crystal, symmetry, case, method, remark, result, measured
wurtzite cadmium oxide, -, -1% uniaxial strain along [1-100], MACE-MPA-0 (machine-learned potential), -, volume per atom 17 Å³/atom, unstrained CdO (Fm-3m): volume 12.94 Å³/atom (diffraction)
tetragonal AlKS₂, I4̄m2, -, rSCAN, -, calculated bandgap 3.0 eV, -
BaAg2SiS4, I-42m, -, MS1, -, heat of formation -0.9 eV per atom, -
Ag2AlBTeSe3, P1, -, DD-r²SCANH, -, calculated bandgap 2.3 eV, -
tetragonal ordered Ge₀.₉Si₀.₁, I4̄, -, GAM, -, heat of formation 0.0 eV per atom, -
cubic InAu₂Y, Fm3̄m, on the lattice of ZrAu2In, PBEsol, without LO-TO splitting, highest-frequency Γ mode without LO–TO splitting 178 cm-1, -
orthorhombic Pd₅NiHf₃Mg₃, Cmm2, at 4 GPa, HSE06, -, calculated bandgap 0.0 eV, -
tetragonal In₂ZrSi, I4/mmm, -, TPSS, -, volume per atom 20 Å³/atom, -
monoclinic ordered Sn₀.₂₅Ge₀.₃₇₅Si₀.₃₇₅, Pm, -, PBEsol, -, calculated bandgap 0.0 eV, -
orthorhombic ordered W₀.₅Mo₀.₅Rh, Cmmm, -, r2SCAN, -, volume per atom 15 Å³/atom, -
orthorhombic Zn₄PbTe₅, Imm2, -, PBEsol, -, lowest optical-branch frequency at the BZ center (negative for an imaginary mode) 16.77 cm-1; average electronic part of the relative permittivity 9.919; long-wavelength index of refraction (isotropic average) 3.149, -
HfZrSe2Te2, P-3m1, -0.5% biaxial strain in the (0001) plane, rVV10, -, electronic density of states near the Fermi level (within about 0.2 eV) 0.272 states/eV per atom; strain energy 0.512 meV atom⁻¹; average of the two in-plane principal stresses (tension taken as positive) -0.502 GPa, -
tetragonal InMoO₄, I4₁md, -, LDA, doubtful: it includes the strain energy of another functional's geometry, heat of formation -2.1 eV per atom, -
trigonal V₂HfSiC₄, P3m1, -, HSE12, -, lowest optical-branch frequency at the BZ center (negative for an imaginary mode) 73.71 cm-1, -
γ-Ge3N4, Fd-3m, +1.5% uniaxial strain along [111], HSE06, -, calculated minimum direct band gap 3.362 eV, -
tetragonal Ga₂CuAsS₂, I4̄m2, -, PET-MAD-S 1.6 (machine-learned potential), without LO-TO splitting, highest-frequency Γ mode without LO–TO splitting 334 cm-1, -
Zn2Pb3Te5, I-4m2, -, MGGAC, -, CBM effective mass 1.14 m0, -
rhombohedral InHfSeS, R3m, -, LDA, doubtful: it includes the strain energy of another functional's geometry, heat of formation -1.1 eV per atom, -
hexagonal Al₆Ga₂Mn, P6̄2m, -, HSE06, -, volume per atom 16 Å³/atom, -
XA-type CoFe₂Si, -, +0.75% biaxial strain in the (001) plane, PET-OMat-S (machine-learned potential), -, volume per atom 11 Å³/atom, -
TiSn3O8, C222, -, r2SCAN, -, max. Γ phonon freq. (computed cell) 789.4 cm-1; excess enthalpy over a mechanical mixture of I41/amd TiO₂ and I41/amd SnO₂ 17.18 meV atom⁻¹, -
rhombohedral cesium azide (CsN₃), R3̄m, -, PBEsol, without LO-TO splitting, highest-frequency Γ mode without LO–TO splitting 2168 cm-1, "CsN3 (I4/mcm): highest zone-centre phonon 2022 cm⁻¹ (azide antisymmetric stretch (nu3), infrared active)"
AgCdSn, I4mm, -, HSE06, doubtful, Fermi velocity averaged over the Fermi surface 10.84 10⁵ m/s, -
rhombohedral LiCl₃, R3̄m, -, LDA, -, volume per atom 21 Å³/atom, -
LiNbO3-type zinc metastannate, -, -, GW (G0W0@r²SCAN), -, calculated minimum direct band gap 3.353 eV, band gap 3.4 eV
tetragonal CuNi₃Mn₂, P4/mmm, on the lattice of Mn2Pd3Cu, PBEsol, -, nearest-neighbor distance averaged over all atoms 2.627 Å; avg. NN distance at the Ni site (12 neighbors) 2.687 Å, -
orthorhombic silica (SiO₂), Ibam, "-3.6% biaxial strain in the (010) plane, other dimensions held", HSE06, -, calculated bandgap 7.8 eV, unstrained SiO2 (phase not stated): band gap 9.0 eV (300 K)
tetragonal AlAgSiSe₄, I4̄, -, r2SCAN, -, volume per atom 25 Å³/atom, -
rhombohedral IrTa₃Zr₂, R3̄m, -, optB88-vdW, doubtful: it includes the strain energy of another functional's geometry, heat of formation -0.4 eV per atom, -
cubic calcium fluoride, -, -1% uniaxial strain along [110], PBEsol, -, calculated minimum direct band gap 7.512 eV, "unstrained CaF2 (fluorite, Fm-3m): smallest direct gap 11.7 eV (single crystal, Γ15-Γ1 interband transition, above exciton peak, reflection spectra)"
rhombohedral Zn₃Be₂Se₄Te, R3m, -, SevenNet-0 (machine-learned potential), -, isotropic shear modulus μ (Hill approximation) 24.15 GPa; Young's modulus (Voigt–Reuss–Hill average) 64.30 GPa; elastic constant C11 98.14 GPa; elastic constant C12 48.11 GPa; elastic constant C13 41.69 GPa; elastic constant C33 111.5 GPa, -
tetragonal W₃Nb, P4/mmm, -, PBEsol, -, Debye temperature (elastic) 368.3 K, -